{"compound": "Al1 B7 Sb8", "space_group": "P-6m2", "method": "PBE+D3(BJ)", "density [g/cm³]": 4.929, "mean distance to the nearest neighbour [Å]": 2.178, "lattice constant a [Å]": 7.615, "lattice constant c [Å]": 7.224, "mean distance from the Sb site to its first shell of neighbours [Å]": 2.172}
{"compound": "molybdenum disulfide", "system": "ultrathin sheet", "method": "PW91", "electron affinity [eV]": 4.38}
{"compound": "Ge1 O8 Si1 Zr2", "space_group": "I-4", "method": "GGA-PBE", "density [g/cm³]": 5.459, "mean distance to the nearest neighbour [Å]": 1.801, "lattice constant a [Å]": 4.844, "lattice constant c [Å]": 10.66, "mean distance from the Zr site to its first shell of neighbours [Å]": 2.188}
{"compound": "C2 Hf2 N3 Ti3", "space_group": "I4/mmm", "system": "+1.6% (001) biaxial strain", "method": "PET-OMat-S (machine-learned potential)", "energy relative to the unstrained cell [meV/atom]": 9.228, "mean in-plane stress, positive in tension [GPa]": 8.167}
{"compound": "gallium", "space_group": "Cmce", "system": "+2.4% (100) biaxial strain", "method": "GGA-PBE", "density of states within about 0.2 eV of the Fermi level [states/eV per atom]": 0.231, "energy relative to the unstrained cell [meV/atom]": 4.507, "mean in-plane stress, positive in tension [GPa]": 1.464}
{"compound": "A15 Nb3Ga", "space_group": "Pm-3n", "method": "GGA-PBE", "volume [Å³/atom]": 17.4, "observed": "volume = 17.21 Å³/atom (diffraction)"}
{"compound": "trigonal Te", "space_group": "P3121", "system": "+1% biaxial strain in the (0001) plane", "method": "GGA-PBEsol", "lowest optical phonon at the zone centre (negative if imaginary) [cm⁻¹]": 81.71}
{"compound": "C2 Ge1 Ti1", "space_group": "P63mc", "system": "-0.8% (0001) biaxial strain", "method": "PET-OMat-S+D3(BJ) (machine-learned potential)", "lowest optical phonon at the zone centre (negative if imaginary) [cm⁻¹]": 74.84}
{"compound": "SrFI", "space_group": "P63/mmc", "method": "GGA-PBEsol", "volume [Å³/atom]": 25.3}
{"compound": "C4 Cs4 Pd1 Pt1", "space_group": "P-3m1", "method": "WC", "remark": "doubtful: it includes the strain energy of another functional's geometry", "formation energy [eV/atom]": -0.06}
{"compound": "cubic potassium hexachlorostannate", "space_group": "Fm-3m", "method": "PBE0@PBE", "computed smallest direct gap [eV]": 4.539}
{"compound": "platinum ditelluride", "system": "ultrathin sheet", "method": "GGA-PBEsol", "mean in-plane Young's modulus of the sheet [N/m]": 61.42}